## A15 Cr3Ir
revPBE+D3 results
cell volume per atom: 12.2 Å3/atom
measured: volume 12.85 Å³/atom (diffraction)

## tetragonal TlInSe2 (I4/mcm)
DFT (PBE) results
cell volume per atom: 29.8 Å3/atom
measured: volume 27.77 Å³/atom (diffraction)

## gold selenide AuSe (C2/m)
BLYP results
remark: it relaxed far from the starting structure
cell volume per atom: 67.6 Å3/atom
measured: volume 23.02 Å³/atom (diffraction)

## orthorhombic Cr3C2
rev-vdW-DF2 results
cell volume per atom: 8.7 Å3/atom
measured: volume 9.02 Å³/atom (diffraction)

## Pb2VO2(SeO3)2Cl (P2_1)
r2SCAN0 results
cell volume per atom: 15.7 Å3/atom
measured: volume 15.75 Å³/atom (293 K, diffraction)

## hcp Hf (P63/mmc)
vdW-DF-cx results
cell volume per atom: 21.6 Å3/atom
measured: volume 22.35 Å³/atom (diffraction)

## Heusler Co2FeGe
r2SCAN+D3 results
cell volume per atom: 11.4 Å3/atom

## Ba3Gd2P4S16 (Pbcn)
DFT (PBEsol) results
cell volume per atom: 24.3 Å3/atom
measured: volume 24.87 Å³/atom (293 K, diffraction)

## SbF3 (Ama2)
vdW-DF3-opt2 results
cell volume per atom: 15.9 Å3/atom
measured: volume 16.76 Å³/atom (diffraction)

## wurtzite ZnS
BEEF-vdW results
cell volume per atom: 20.5 Å3/atom
measured: volume 19.81 Å³/atom (diffraction)

## Na2Ti2As2O (I4/mmm)
DFT (PBE) results
cell volume per atom: 18.2 Å3/atom

## europium iridium germanide EuIrGe3 (I4mm)
DFT (PBE) results
cell volume per atom: 20.1 Å3/atom

## beta-CdTeO3 (Pnma)
DFT (r2SCAN) results
cell volume per atom: 15.1 Å3/atom
measured: volume 14.95 Å³/atom (293 K, diffraction)

## holmium cobalt oxide HoCoO3 (Pnma)
HSEsol results
cell volume per atom: 9.8 Å3/atom
measured: volume 10.27 Å³/atom (diffraction)

## tetragonal scheelite BiVO4
vdW-DF2 results
cell volume per atom: 13.8 Å3/atom
measured: BiVO4 (Pbcn): volume 13.51 Å³/atom (diffraction)

## Ti2Ga (P63/mmc)
r2SCAN+D3 results
cell volume per atom: 15.8 Å3/atom
measured: volume 16.15 Å³/atom (diffraction)

## ICl (P21/c)
hybrid DFT (HSE06) results
remark: it relaxed far from the starting structure
cell volume per atom: 45.5 Å3/atom
measured: volume 35.72 Å³/atom (diffraction)

## rhombohedral Bi2Te3
AM05 results
remark: it relaxed far from the starting structure
cell volume per atom: 50.4 Å3/atom
measured: volume 33.87 Å³/atom (diffraction)

## hexagonal Ti5Si3
rev-vdW-DF2 results
cell volume per atom: 15.3 Å3/atom
measured: volume 15.57 Å³/atom (diffraction)

## mixed-valence perovskite CsAuI3
r2SCANh results
cell volume per atom: 43.0 Å3/atom
measured: volume 41.49 Å³/atom (297 K, diffraction)

## Na2Zn3(SeO3)4 (C2/c)
vdW-DF2 results
cell volume per atom: 15.4 Å3/atom
measured: volume 14.16 Å³/atom (293 K, diffraction)

## pyrite-type OsSe2
PET-OMATPES (a learned potential that was trained on r2SCAN), at its own relaxed structure and not DFT's results
cell volume per atom: 17.8 Å3/atom
measured: volume 17.52 Å³/atom (diffraction)

## SbO2 (Pna2_1)
PET-MAD (a learned potential that was trained on r2SCAN), at its own relaxed structure and not DFT's results
cell volume per atom: 13.1 Å3/atom
measured: volume 12.81 Å³/atom (diffraction)

## δ-Ni2Si
DFT (PBE) results
cell volume per atom: 11.1 Å3/atom
measured: volume 10.87 Å³/atom (diffraction)

## cyanospinel K2Hg(CN)4
DFT (r2SCAN) results
cell volume per atom: 23.9 Å3/atom
measured: volume 23.61 Å³/atom (diffraction)

## barium gallium tin selenide Ba4Ga4SnSe12 (P-42_1c)
PBE+D3 results
cell volume per atom: 28.6 Å3/atom
measured: volume 28.69 Å³/atom (153 K, diffraction)

## KAg2PS4 (I-42m)
RPBE results
cell volume per atom: 25.0 Å3/atom
measured: volume 22.56 Å³/atom (diffraction)

## Pd
r2SCAN, at 300 K with vibrations results
cell volume per atom: 15.2 Å3/atom
measured: volume 14.75 Å³/atom (diffraction)

## KIn(TeO3)2 (Pnma)
B3LYP results
cell volume per atom: 17.6 Å3/atom
measured: volume 16.01 Å³/atom (298 K, diffraction)

## B2 ZrRu
rev-vdW-DF2 results
cell volume per atom: 17.2 Å3/atom
measured: volume 17.16 Å³/atom (diffraction)

## alpha-FeP4 (P21/c)
DFT (r2SCAN) results
cell volume per atom: 14.4 Å3/atom
measured: FeP4 (C2221): volume 14.13 Å³/atom (diffraction)

## antifluorite K2Se (Fm-3m)
BLYP results
cell volume per atom: 40.4 Å3/atom
measured: volume 37.69 Å³/atom (diffraction)